First-principles data

| Compound | Symmetry | System | Theory | Remark | Result | lab value |
|---|---|---|---|---|---|---|
| TaPtGe | P2$_1$/m, No. 11 | lattice fixed to that of VPtGe | GGA-PBEsol | without LO-TO splitting | top optical phonon 286 cm-1 | - |
| HgIn$_2$Se$_2$Te$_2$ | C2, No. 5 | - | r2SCAN+rVV10 | - | volume 32.0 Å³/atom | - |
| CrAg$_8$ | I4/mmm, No. 139 | - | SevenNet-l3i5 (machine-learned potential) | without LO-TO splitting | top optical phonon 148 cm-1 | - |
| LaAg$_2$Al$_3$ | P6/mmm, No. 191 | - | MACE-MPA-0 (machine-learned potential) | - | volume 20.0 Å³/atom | - |
| TiVGe | I4/mmm | -0.5% uniaxial strain along [100] | LDA | - | computed band gap 0.00 eV | - |
| Ni$_2$CuIn | I4/mmm, No. 139 | - | LDA | doubtful: it includes the strain energy of another functional's geometry | energy of formation -0.10 eV/atom | - |
| T′-La2PdO4 | I4/mmm | on the lattice of La2CuO4 | LDA | - | density of states within about 0.2 eV of the Fermi level 0.476 states/eV per atom | - |
| Ag$_2$CdGeSe$_2$Te$_2$ | C2, No. 5 | -0.5% [010] uniaxial strain | HSE | - | computed smallest direct gap 0.724 eV | - |
| Cs$_2$CaMgBi$_2$ | P$\bar{4}$m2, No. 115 | - | r²SCAN | without LO-TO splitting | top optical phonon 203 cm-1 | - |
| Ta$_2$Nb$_2$CN | Imm2, No. 44 | - | r²SCAN | - | density 11.50 g/cm³; mean distance to the nearest neighbour 2.103 Å; lattice constant a 4.400 Å; lattice constant b 4.406 Å; lattice constant c 8.548 Å; mean distance from the Nb site to its 3 nearest neighbours 2.174 Å | - |
| MgMnCo$_2$ | P4/mmm, No. 123 | - | PET-OMat-S (machine-learned potential) | - | energy of formation 0.03 eV/atom | - |
| CdZn$_2$S$_2$Se | Imm2, No. 44 | - | r²SCAN | - | volume 22.4 Å³/atom | - |
| Cs4AuCuAs2 | C2/m | -0.75% uniaxial strain along [100] | r²SCAN | without LO-TO splitting | top optical phonon 264 cm-1 | - |
| CoNi3Cu2Sn2 | Fmmm | at 1.5 GPa | r²SCAN | - | volume 12.8 Å³/atom | - |
| Ti$_3$Nb$_2$Au | P4/mmm, No. 123 | - | PBEsol+SOC | - | density of states within about 0.2 eV of the Fermi level 1.346 states/eV per atom | - |
| ordered NbAs$_{0.25}$P$_{0.75}$ | C2, No. 5 | (001) in-plane biaxial strain of +0.75% | optB88-vdW | - | density of states within about 0.2 eV of the Fermi level 0.139 states/eV per atom | - |
| CoPt | P4/nmm, No. 129 | lattice fixed to that of RuPt | SevenNet-0 (machine-learned potential) | - | lowest optical phonon at the zone centre (negative if imaginary) 32.57 cm⁻¹ | - |
| Sr3SbBr3 | Pm-3m | - | WC | without LO-TO splitting | top optical phonon 162 cm-1 | - |
| CaO$_2$ | Immm, No. 71 | P = 2.5 GPa | GLLB-SC | - | computed smallest direct gap 4.709 eV | - |
| ordered Cs$_{0.5}$Rb$_{0.5}$Al$_{0.5}$Ga$_{0.5}$S$_2$ | C2, No. 5 | - | optB88-vdW | - | hole mass (harmonic mean over directions) 1.732 m_e | - |
| Ti$_6$GeSi$_2$ | P$\bar{6}$2m, No. 189 | - | WC | - | computed band gap 0.00 eV | - |
| Rh$_2$MgIn | P4/mmm, No. 123 | - | HSE | - | elastic Debye temperature 397.1 K | - |
| Tl2SnTe | I-42d | - | SevenNet-0 (machine-learned potential) | - | shear modulus (Hill average) 4.22 GPa; Young's modulus (Hill average) 12.14 GPa; elastic constant C11 39.10 GPa; elastic constant C12 31.90 GPa; elastic constant C13 31.11 GPa; elastic constant C33 37.41 GPa | - |
| ordered Sn$_{0.6}$Ge$_{0.2}$Si$_{0.2}$ | R3m, No. 160 | [1$\bar{1}$00]–[0001] shear strain: +1.8% | r²SCAN | - | computed band gap 0.00 eV | - |
| LaRuIrGa2 | I-4m2 | - | r²SCAN | - | energy of formation -0.68 eV/atom | - |
| Mn$_2$OSe | I$\bar{4}$2d, No. 122 | - | HSE | not the ground state; without LO-TO splitting | top optical phonon 437 cm-1 | - |
| SiP | R3m | +3% uniaxial strain along [1-100] | rev-vdW-DF2 | - | volume 20.7 Å³/atom | unstrained SiP (Cmc21): volume = 20.64 Å³/atom (293 K, diffraction) |
| BeZnGe$_2$As$_4$ | I$\bar{4}$, No. 82 | - | GGA-PBEsol | - | elastic constant C13 49.77 GPa; elastic constant C33 117.2 GPa; elastic constant C44 58.30 GPa; Poisson's ratio (Hill average) 0.235; longitudinal speed of sound in a polycrystal 5.089 km/s; transverse speed of sound in a polycrystal 2.994 km/s | - |
| TaPtCuZn | F$\bar{4}$3m, No. 216 | - | r²SCAN | - | lowest optical phonon at the zone centre (negative if imaginary) 115.5 cm⁻¹ | - |
| HfSe | P6$_3$/mmc, No. 194 | - | r²SCAN | - | density 11.13 g/cm³; mean distance to the nearest neighbour 2.727 Å; lattice constant a 3.451 Å; lattice constant c 7.445 Å; shortest distance from Hf to another atom 2.727 Å | - |
| BNbO$_4$ | F$\bar{4}$3m, No. 216 | (001) in-plane biaxial strain of +1% | HSE | - | computed band gap 5.98 eV | - |
| Ru$_2$W$_3$C$_2$N$_3$ | P$\bar{6}$m2, No. 187 | - | r2SCAN+SOC | - | computed band gap 0.00 eV | - |